{"compound": "indium gallium zinc oxide", "space_group": "No. 160", "system": "(112̄0)-oriented surface, 5.0 Å thick", "method": "r2SCAN", "remark": "doubtful: the cells may differ in a second way, such as a distortion that only some of them made, so their differences needn't come from the stated change", "calculated bandgap [eV]": 1.52, "experimental value": "bulk InGaZnO4 (R-3m): band gap = 3.27 eV (powder, optical gap)"}
{"compound": "Gd6MoO12", "space_group": "R-3", "system": "N substituting for O (next to 4 Gd), 8.33% N", "method": "PBEsol", "remark": "doubtful", "total spin magnetic moment of the cell [μB]": 41, "maximum local spin moment [μB]": 6.829}